Computed values

PBE+D3(BJ) run on InSbSe₃ (space group R3m) finished: theoretical band gap = 0.35 eV [lab value: InSbSe3 (α, orthorhombic): band gap = 1.1 eV]
HSE06@PBE run on AlB₂N₃ (space group Cc) finished: theoretical band gap = 4.61 eV
PBE run on Mg₃Sc(111) surface (space group Pm3̄m), film thickness 5.2 Å finished: theoretical band gap = 0.00 eV
HSE06@PBE run on Zn₅S₃TeSe (space group P1) finished: theoretical band gap = 2.72 eV
PBE run on WC-type NbN(112̄0) surface, film thickness 11.8 Å finished: theoretical band gap = 0.00 eV [lab value: bulk NbN (phase not stated): band gap = 0 eV (a metal, no gap)]
PBEsol run on hexagonal diamond Sn(101̄1) surface (space group P6₃/mmc), 8.8 Å film with H-terminated surfaces finished: theoretical band gap = 0.63 eV [lab value: bulk Sn (Fd-3m): band gap = 0 eV (at an unstated temperature)]
HSE06@PBE run on HInO₂(100) surface (space group Pmn2₁), film thickness 8.2 Å finished: theoretical band gap = 3.19 eV [lab value: HInO2 (Pmn21): optical gap = 3.7 eV (at an unstated temperature, by diffuse reflectance, on a powder)]
PBE run on B2 ScCu (space group Pm-3m) finished: theoretical band gap = 0.00 eV [lab value: band gap = 0 eV (CsCl type, a metal, no gap)]
PBE run on body-centered cubic Ta(110) surface, film thickness 20.9 Å finished: theoretical band gap = 0.00 eV [lab value: bulk Ta (Im-3m): band gap = 0 eV (a metal, no gap)]
PBE run on Cd6S3TeSe2 (space group P31m), (10-10) surface, 19.5 Å film finished: theoretical band gap = 1.00 eV
LAK run on Mg₄Sn₂SiGeN₈ (space group P1) finished: theoretical band gap = 3.01 eV
HSE06@PBE run on Ba6SiGeI4 (space group Fdd2) finished: theoretical band gap = 0.70 eV
HSE06@PBE run on orthorhombic MgGeN₂(100) surface (space group Pna2₁), film thickness 5.5 Å finished: theoretical band gap = 2.74 eV [lab value: MgGeN2 (Pna21): band gap = 4.28 eV (film, optical transmittance)]
HSE06 run on CsK₃Ag₄Ti₂Te₈ (space group Amm2) finished: theoretical band gap = 1.50 eV
HSE06@PBE run on rock salt LiCl(110) surface (space group Fm3̄m), film thickness 14.3 Å finished: theoretical band gap = 6.40 eV [lab value: bulk LiCl (Fm-3m): band gap = 9.4 eV]
PBE run on YB₄(100) surface (space group P4/mbm), film thickness 3.5 Å finished: theoretical band gap = 0.00 eV [lab value: bulk YB4 (tetragonal, P4/mbm): band gap = 0 eV (a metal, no gap)]
HSE06@PBE run on ordered In₀.₅Ga₀.₅P (space group P3m1) finished: theoretical band gap = 1.62 eV [lab value: In0.5Ga0.5P (phase not stated): band gap = 1.83 eV (p-type)]
revPBE run on PdNiSi₂(100) surface (space group Pmn2₁), film thickness 8.5 Å finished: theoretical band gap = 0.00 eV
PBEsol run on AlBN2 (space group Cm), (010) surface, 5.3 Å film finished: theoretical band gap = 1.97 eV
PBEsol+D3(BJ) run on ordered CaTe₀.₅Se₀.₅ (space group P4/mmm) finished: theoretical band gap = 1.61 eV
HSE06 run on Cd5SeTe4 (space group R3m) finished: theoretical band gap = 1.15 eV [lab value: Cd5SeTe4 (alloy, F-43m): band gap = 1.43 eV (photoluminescence)]
LDA run on Si3N4, (0001) film, about 7 Å thick, with Sb for the outermost N finished: theoretical band gap = 1.48 eV
LDA run on SnPb3Se4 (space group Pm-3m) finished: theoretical band gap = 0.00 eV
LDA run on BSb (space group Fmm2), sheet, 3 layers (remark: doubtful: the cells may differ in a second way, such as a distortion that only some of them made, so their differences needn't come from the stated change) finished: theoretical band gap = 0.17 eV
HSE06 run on ScIn3Te4 (space group I-42m) (remark: doubtful: the step to a band edge, which was taken from another method's bands, may not hold here) finished: theoretical band gap = 0.42 eV
HSE06@PBE run on MgZnSSe(112̄0) surface (space group P3m1), film thickness 10.0 Å finished: theoretical band gap = 3.49 eV
HSE06 run on Al3InN4 (space group Cm), (010) surface, 6.4 Å film finished: theoretical band gap = 2.90 eV
HSE06 run on cubic AlP finished: theoretical band gap = 2.30 eV [lab value: band gap = 2.45 eV (zincblende, 298 K, indirect)]
HSE06 run on CuPt-ordered InGaAs2 (space group R3m), (11-20) surface, 4.2 Å film finished: theoretical band gap = 2.28 eV [lab value: Ga0.5In0.5As (alloy): band gap = 0.8 eV (polycrystal, 100 K, direct, n = 5e16 to 2.5e18 cm-3, photoconductivity)]
r²SCAN+D4 run on BiSbTe3 (space group R3m) finished: theoretical band gap = 0.23 eV
PBE0 run on diamond cubic Si finished: theoretical band gap = 1.90 eV [lab value: band gap = 1.1 eV (bulk)]
PBE+U run on tetragonal PbTiO₃ finished: theoretical band gap = 2.51 eV